First-principles data

Task: estimate the DFT (r2SCAN) result for CeNi4PdH7 (#216).
Answer: net magnetic moment 0.1 μB per atom

Q: What does r2SCAN+rVV10 give for K2Pb5Cl12 (#12)?
A: The formation energy is -1.6 eV per atom.

Task: estimate the DFT (r2SCAN) result for Hf5Pd9P7 (#38).
Answer: absorption of a small sphere in water (400 to 700 nm) 14 μm²/μm³ and absorption of a small sphere in water (700 to 1350 nm) 4.5 μm²/μm³

Task: estimate the r2SCAN+rVV10 result for C6H16I4N2Pb (#14).
Answer: hydrostatic bulk modulus 12.6 GPa

Q: What does r2SCAN+rVV10 give for Ba3Si2As4 (#15)?
A: The nearest neighbours (Si–As) is 2.29 Å and the nearest neighbours (Ba–As) is 3.22 Å.

Task: estimate the DFT (r2SCAN) result for Cu2Cr3GeS8 (#166) (remark: metallic, and in good metals electrons carry most of the heat).
Answer: bulk over shear modulus 2.26, longitudinal sound speed 6.03 km/s, transverse sound speed 3.18 km/s, mean sound speed 3.56 km/s, Debye temperature 410 K and minimum lattice thermal conductivity 1.0 W/(m K)

Q: What does DFT (r2SCAN) give for Ag2MnGeS4 (#82)?
A: The net magnetic moment is 0.0 μB per atom.

Task: estimate the r2SCAN+rVV10 result for CuCl2·2H2O (Pmna).
Answer: volume 12 Å³ per atom
Experiment gives it a volume of 12.30 Å³/atom (100 K, diffraction).

Q: What does DFT (r2SCAN) give for ScNbSn (#129)?
A: The calculated band gap with spin-orbit coupling is 0.00 eV.

Task: estimate the r2SCAN shifted to the HSE06 gap result for tetragonal CsN3.
Answer: onset of direct absorption at 1 per μm 5.71 eV, calculated onset above band gap 0.22 eV, onset of direct absorption at 10 per μm 5.80 eV, direct absorption at 589 nm 0.00 per μm and efficiency of an ideal solar cell 0.5 μm thick by direct absorption 0.0 %

Task: estimate the DFT (r2SCAN) result for TiVRh6 (#123).
Answer: states at the Fermi level per eV per atom of its element (Ti 3d) 0.31, states at the Fermi level per eV per atom of its element (V 3d) 0.59 and states at the Fermi level per eV per atom of its element (Rh 4d) 0.52

Task: estimate the r2SCAN+rVV10 shifted to the HSE06 gap result for CuAuF5 (#15).
Answer: refractive index at long wavelengths 1.75, electronic permittivity 3.06, refractive index at 589 nm 1.79, birefringence at long wavelengths 0.243, birefringence at 589 nm 0.267 and Abbe number 25

Task: estimate the r2SCAN+rVV10 result for S2Cl2 (#43).
Answer: volume 26 Å³ per atom

Task: estimate the DFT (r2SCAN) result for SrSeF6 (#166).
Answer: volume 13 Å³ per atom

Task: estimate the r2SCAN+rVV10 result for Ta3Te4Se2 (#12).
Answer: elastic constant (C11) 41.5 GPa, elastic constant (C12) 24.1 GPa, elastic constant (C13) 22.3 GPa, elastic constant (C22) 98.5 GPa, elastic constant (C23) 23.4 GPa and elastic constant (C33) 114 GPa

Task: estimate the DFT (r2SCAN) result for Ni3AuZn2 (#123).
Answer: mean Bader charge (Ni) -0.05 e, mean Bader charge (Au) -0.35 e and mean Bader charge (Zn) 0.25 e

Q: What does DFT (r2SCAN) give for NaNp2F9 (#62)?
A: The bulk over shear modulus is 2.31, the longitudinal sound speed is 4.32 km/s, the transverse sound speed is 2.26 km/s, the mean sound speed is 2.53 km/s, the Debye temperature is 314 K and the minimum lattice thermal conductivity is 0.85 W/(m K).

Q: What does r2SCAN+U+rVV10 give for Rb2MnBr3Cl (Ama2)?
A: The magnetisation is 0.24 T.

Task: estimate the DFT (r2SCAN) result for MoNi2Ir (#62).
Answer: electrons per atom (filled shells, Mo 4d) 5.3, band centre from the Fermi level (filled shells, Mo 4d) -3.53 eV, electrons per atom (filled shells, Ni 3d) 8.8, band centre from the Fermi level (filled shells, Ni 3d) -2.24 eV, electrons per atom (filled shells, Ir 5d) 7.9 and band centre from the Fermi level (filled shells, Ir 5d) -3.76 eV

Q: What does DFT (r2SCAN) give for SrHfZr2N4 (#160)?
A: The unscreened plasma energy of free electrons is 4.69 eV, the least unscreened plasma energy over polarisations is 3.86 eV, the lowest plasmon is 2.23 eV, the width of clear window above plasmon is 0.31 eV, the plasmonic quality −ε1/ε2 at 633 nm is 2.0 and the sunlight absorbed by an opaque piece is 39 %.

Q: What does DFT (r2SCAN) give for Ta2MoCo9 (#123)?
A: The colour CIELAB (L*) is 85, the colour CIELAB (a*) is 0.00, the colour CIELAB (b*) is 0.00 and the colour CIELAB (C*) is 0.00.

Q: What does r2SCAN+rVV10 give for C16H14N2O (P21/m)?
A: The electrons per atom (filled shells, C 2p) is 2.7, the band centre from the valence band top (filled shells, C 2p) is -5.22 eV, the electrons per atom (filled shells, H 1s) is 0.7, the band centre from the valence band top (filled shells, H 1s) is -5.80 eV, the electrons per atom (filled shells, O 2p) is 4.6 and the band centre from the valence band top (filled shells, O 2p) is -3.92 eV.

Task: estimate the DFT (r2SCAN) result for Ti4RuRh3 (P4/mmm).
Answer: interband ε2 (3 eV) 24 and interband ε2 (5 eV) 13

Task: estimate the DFT (r2SCAN) result for Ca4Ni2CuC5 (#12).
Answer: elastic constant (C44) 29.9 GPa, elastic constant (C55) 76.2 GPa, elastic constant (C66) 15.3 GPa, elastic constant (C15) -24.3 GPa, elastic constant (C25) 2.9 GPa and elastic constant (C35) -19.9 GPa

Q: What does DFT (r2SCAN) give for Co3GeSb5 (#10)?
A: The electrons per atom (filled shells, Sb 5s) is 1.7, the band centre from the Fermi level (filled shells, Sb 5s) is -9.61 eV, the electrons per atom (filled shells, Sb 5p) is 3.3 and the band centre from the Fermi level (filled shells, Sb 5p) is -3.57 eV.

Q: What does r2SCAN+rVV10 shifted to the HSE06 gap give for BiPaS4 (P2/m)?
A: The calculated onset above band gap is 0.37 eV, the onset of direct absorption at 10 per μm is 3.00 eV, the direct absorption at 589 nm is 0.00 per μm and the efficiency of an ideal solar cell 0.5 μm thick by direct absorption is 6.6 %.

Task: estimate the r2SCAN+rVV10 result for HgPtCl5 (#15).
Answer: interband ε2 (3 eV) 2.8 and interband ε2 (5 eV) 4.5

Q: What does r2SCAN+rVV10 give for Ra2PbSe3 (#71)?
A: The electron mass (along b) is 0.095 m_e and the electron mass (along a) is 1.6 m_e.

Task: estimate the r2SCAN+rVV10 result for CeHICl (P63mc).
Answer: magnetisation 0.11 T

Q: What does r2SCAN+rVV10 give for Sr2TeSe (R-3m)?
A: The electron density of states mass is 0.95 m_e, the effective density of conduction states at 300 K is 2.3e+19 per cm³, the distance to the next conduction band is 2.16 eV, the hole mass is 0.69 m_e, the hole density of states mass is 1.1 m_e and the effective density of valence states at 300 K is 2.9e+19 per cm³.

Task: estimate the DFT (r2SCAN) result for ScPtGaAl (#36).
Answer: calculated band gap 0.0 eV

Task: estimate the DFT (r2SCAN) result for Pd2Pt3Ag (P-3m1).
Answer: Curie temperature 237 K, mean field temperature 346 K, Curie Weiss temperature 343 K and magnon bandwidth 537 meV